Simulation summary

We ran r2SCAN+rVV10 on Sc3VO6 (space group R-3) (remark: the magnetic order is undecided) and found that its site magnetic moment (max.) is 1.52 Bohr magnetons, its magnetic polarization J is 0.20 T and its ferromagnetic stabilization energy relative to the lowest competing magnetic order is 1 meV per magnetic atom.
We ran r2SCAN meta-GGA on ordered In0.5Al0.5Bi (space group I-42d) and found that its calculated electronic band gap is 0.00 eV.
We ran r2SCAN+U on Ca16Cr15VO48 (space group P-1) and found that its volume per atom is 10.5 Å^3/atom.
We ran r2SCAN meta-GGA on PuInBi2 (space group P4/mmm) and found that its ρ_calc is 11.40 g/cm^3, its decomposition energy (negative if stable) is 18 meV/atom, its cohesive energy is 2.98 eV atom⁻¹ and its electronic density of states at the Fermi level N(EF) is 0.82 per eV per atom.
When AlTa2O6 (space group P42/mnm) is calculated with DFT (PBEsol), the site magnetic moment (max.) is 0.15 Bohr magnetons, the magnetic polarization J is 0.00 T and the ferromagnetic stabilization energy relative to the lowest competing magnetic order is -16 meV per magnetic atom.
We ran r2SCAN meta-GGA on NiPtSi (space group Pnma) and found that its volume per atom is 12.7 Å^3/atom.
When Na3Ca3AlSb4 (space group P63mc) is calculated with r2SCAN+rVV10, the volume per atom is 29.7 Å^3/atom. Measurements on it find a volume of 30.01 Å³/atom (200 K, diffraction).
When TbAgTe2 (space group P-421m) is calculated with HSE06 hybrid DFT (remark: 4f levels left out), the calculated electronic band gap is 1.49 eV.
When Sc2SbS (space group R-3m) is calculated with DFT (PBEsol), the volume per atom is 20.4 Å^3/atom.
We ran r2SCAN meta-GGA on Ti5Sn (space group Cmcm) and found that its volume per atom is 17.8 Å^3/atom.
We ran r2SCAN meta-GGA on the (112) surface plane of ordered Hf0.25Zr0.75O2 (space group P-1) and found that its E_vac − E_CBM (semilocal DFT) is 2.92 eV and its semilocal ionisation potential IP = E_vac − EV is 7.15 eV.
We ran r2SCAN+rVV10 on ZrGe2O6 (space group P42/mnm) and found that its ρ_calc is 5.89 g/cm^3, its decomposition energy (negative if stable) is 130 meV/atom and its cohesive energy is 5.89 eV atom⁻¹.
We ran r2SCAN meta-GGA on Na2Cu5Si4O14 (space group P-1) and found that its site magnetic moment (max.) is 0.68 Bohr magnetons, its magnetic polarization J is 0.00 T and its ferromagnetic stabilization energy relative to the lowest competing magnetic order is -14 meV per magnetic atom.
We ran derived from a search for surface states (r2SCAN) on CdAl4As4Se (space group R3m) (remark: may differ on a face or cut of like energy) and found that its semilocal Eg(surface)/Eg(bulk) is 76 %.
When the (010) surface of MgHg8Cd7O16 (space group C2/m) is calculated with r2SCAN meta-GGA, the surface energy is 0.54 J/m^2.
When Cd4MnTe5 (space group I-4) is calculated with r2SCAN+rVV10, the elongation of the Wulff polyhedron is 1.03, the flatness of the equilibrium crystal habit is 1, the area fraction of the dominant facet family in the Wulff shape is 64 %, the weighted surface energy γ̄ (Wulff shape) is 0.40 J/m^2, the 5 nm particle formation energy is -0.407 eV atom⁻¹ and the sphericity (Wulff construction) is 0.91.
When ordered Sn0.5Ge0.5O2 (space group P2/c) is calculated with r2SCAN meta-GGA, the self-trapping energy of the hole polaron is 0.697 eV and the depth of the in-gap state of the self-trapped hole is 1.77 eV.
We ran r2SCAN meta-GGA on PbSb2O6-type SrSb2O6 (space group P-31m) and found that its heat of formation is -2.07 eV atom⁻¹.
When NiIr3 (space group I4/mmm) is calculated with r2SCAN meta-GGA, the volume per atom is 13.4 Å^3/atom.
When Sc4NiTe (space group Pnma) is calculated with r2SCAN meta-GGA, the bulk modulus B0 is 76 GPa.
We ran r2SCAN meta-GGA on Fe7Ge3 (space group C2/m) and found that its heat of formation is -0.01 eV atom⁻¹.
When Cd24Zn7VO32 (space group Cm) is calculated with r2SCAN meta-GGA, the ρ_calc is 6.39 g/cm^3, the decomposition energy (negative if stable) is 61 meV/atom, the cohesive energy is 3.38 eV atom⁻¹ and the electronic density of states at the Fermi level N(EF) is 0.05 per eV per atom.
We ran r2SCAN meta-GGA on the (201) surface plane of Ba2Nb5O9 (space group P4/mmm) and found that its surface energy is 1.47 J/m^2.
When Sr20Au7InO32 (space group I-42m) is calculated with r2SCANh, the calculated fundamental gap including spin–orbit effects is 2.78 eV, the ρ_calc is 6.92 g/cm^3 and the decomposition energy (negative if stable) is 21 meV/atom.